DFT results

With r²SCAN+rVV10, we obtain for Cs2Li3Br5 (C2/m) a volume of 30.4 Å³ per atom.

Calculations on TlBa2OsO6 (C2/m) with r2SCAN yield a volume of 16.8 Å³ per atom.

With r2SCAN, we obtain for CaCuAs2O7 (P2_1/c) a volume of 12.8 Å³ per atom. Measurements on it find a volume of 12.97 Å³/atom (diffraction).

Calculations on Cr5Si (Cmmm) with r2SCAN yield a volume of 12.3 Å³ per atom.

Calculations on Nd2Ni7P4 (Pmn2_1) with r2SCAN yield a volume of 13.8 Å³ per atom. Experimentally, it has a volume of 13.91 Å³/atom (diffraction).

Calculations on Mg2Ti (P-3m1) with r2SCAN yield a volume of 20.4 Å³ per atom.

With r2SCAN, we obtain for Ti4GeBi2 (I4/mcm) a volume of 19.9 Å³ per atom.

Calculations on SrAuZn3 (I4mm) with r2SCAN yield a volume of 20.6 Å³ per atom.

Calculations on BiSc2OsO8 (Cmmm) with r2SCAN yield a volume of 12.3 Å³ per atom.

Calculations on CaLaY2S4 (P2/m) with r2SCAN yield a volume of 22.6 Å³ per atom.

Calculations on VNi7Sb2As2 (I4/mmm) with r2SCAN yield a volume of 15.1 Å³ per atom.

Calculations on Mg4MnNb3N8 (R-3m) with r2SCAN yield a volume of 10.4 Å³ per atom.